[r²SCAN+D3(BJ)] C18H12N4 in P-1, +3% biaxial strain parallel to (001) (remark: doubtful): electron effective mass = 1.43 m0
[r²SCAN0] Al2 B1 In3 P6 in P3m1, under 1.5 GPa: computed VBM–CBM gap = 1.40 eV
[GGA-PBEsol] F6 K1 Re1 in Fm-3m, ε_[110] = +1%, uniaxial: net spin moment = 0.25 Bohr magnetons per atom
[GGA-PBEsol] Cs5AuO2Se in P4/mmm: volume = 36.3 Å³ per atom
[HSE] K4 Nb1 O12 Ta3 in Im-3m, +2% biaxial strain parallel to (111): volume = 13.0 Å³ per atom
[PET-OMAD-S+D3(BJ) (machine-learned potential)] C2H3N in P21/c, at 3 GPa (remark: without LO-TO splitting): highest optical phonon frequency at Γ = 3030 cm-1 [observed: C2H3N (P21/c) at ambient pressure: highest zone-centre phonon = 3000 cm⁻¹ (81 K, infrared transmission)]
[r²SCAN-L] Ruddlesden–Popper La3Co2O7 (remark: doubtful): mean density of states in a window of roughly ±0.4 eV centred on EF = 0.360 states/eV per atom, spin polarization around the Fermi energy = 7.91 %, highest spin moment of any atom = 0.590 Bohr magnetons
[HSE] Co1 La1 Sn6 in P4/mmm, under 1 GPa: volume = 25.7 Å³ per atom
[rev-vdW-DF2] Ga2 Mg2 Se3 Te2 in P-3m1: bulk modulus K = 33 GPa
[rVV10] C14H16Cu2N8S4 in P-1, under 1.5 GPa: highest spin moment of any atom = 0.449 Bohr magnetons
[r²SCAN] As2 In3 Sb1 in Immm, +1% biaxial strain parallel to (001): lattice constant a = 4.073 Å, b-axis lattice constant = 5.909 Å, lattice constant c = 12.46 Å, ρ = 6.821 g/cm3, average nearest-neighbor distance ⟨dNN⟩ = 2.831 Å, shortest As nearest-neighbour distance = 2.784 Å
[WC] Ge4 Na2 O9 in Pca21: electron effective mass = 0.37 m0
[r²SCAN] Ag2 Mg1 Zn1 in P4/mmm: E_form = -0.11 eV/atom
[HISS] Nb15 Ti1 in Pm-3m: volume = 17.8 Å³ per atom
[DFT-LDA] As2 La2 Pd1 in P63/mmc, under 1.5 GPa: computed VBM–CBM gap = 0.00 eV
[PET-OMat-S (machine-learned potential)] Al4 Ir1 Ni2 Pt1 in I4mm: E_form = -0.79 eV/atom
[HSE06+D3(BJ)] C13H6S12 in P-1 (remark: doubtful: it includes the strain energy of another functional's geometry): E_form = 0.16 eV/atom
[vdW-DF-C09] Rb2Ge2Se5 in P21/c: volume = 33.3 Å³ per atom
[EAM (force field)] WCu4 in R-3m: C11 = 143.9 GPa, C12 = 83.08 GPa, C13 = 63.16 GPa, C33 = 193.9 GPa, C44 = 26.04 GPa
[PET-OMat-S (machine-learned potential)] Cd1 Ge1 Pb2 Te4 in Cmmm: lowest zone-center optical phonon frequency (negative if imaginary) = -63.72 cm-1
[GGA-PBEsol] alpha-quartz GeO2 in P3121, +1.5% uniaxial strain along [1-100], other dimensions held: energy relative to the unstrained structure = 0.245 meV atom⁻¹, uniaxial tensile stress (negative in compression) = 0.814 GPa
[rSCAN] Br6 Ge2 Sn1 in C2/m: median of the energy distribution of optical transitions = 5.234 eV
[GGA-PBEsol] As1 B4 Bi1 Sb2 in Amm2: volume = 17.4 Å³ per atom
[HSE] S1 Zn1 in P63mc, under 2.5 GPa: computed direct gap Eg,dir = 3.470 eV [observed: S1 Zn1 (β, F-43m) at ambient pressure: band gap = 3.6 eV (0 K)]
[r²SCAN] Bi2 Ni1 O6 Ru1 in P4/mmm: ρ = 9.393 g/cm3, average nearest-neighbor distance ⟨dNN⟩ = 2.108 Å, lattice constant a = 5.539 Å, lattice constant c = 3.882 Å, mean bond length between the Ni site and its 6 nearest neighbours = 1.958 Å
[PET-OMAD-S (machine-learned potential)] Cd15 Pt1 in P-6m2: volume = 19.7 Å³ per atom
[r²SCAN] Zr8W in I4/mmm, -1% biaxial strain in the (001) plane: strain along the (001) plane normal = 1.353 %
[r²SCAN+D3(BJ)] C4H7I2NS2 in Cc: volume = 14.9 Å³ per atom [observed: volume = 15.58 Å³/atom (293 K, diffraction)]
[HSE] Co3 In1 Sc2 in P63/mmc: volume = 16.9 Å³ per atom
[r²SCAN+D3(BJ)] Sb4 Te3 in R-3m, -2.25% biaxial strain parallel to (0001): lattice constant a = 4.203 Å, lattice constant c = 86.74 Å, ρ = 6.530 g/cm3, average nearest-neighbor distance ⟨dNN⟩ = 2.977 Å, shortest Te nearest-neighbour distance = 2.976 Å, maximum distance from Te to its first-shell neighbors = 3.151 Å [observed: unstrained Sb4 Te3 (R-3m): a = 4.275, c = 83.564 Å (293 K, diffraction)]
[PET-OMAD-S (machine-learned potential)] 15R-SiC, ε_[1-100] = +0.8%, uniaxial: energy relative to the unstrained structure = 0.940 meV atom⁻¹, uniaxial tensile stress (negative in compression) = 3.571 GPa
[PET-OMAD-S (machine-learned potential)] F1 I1 Pb1, freestanding sheet: average in-plane Young's modulus Y2D = 40.58 N/m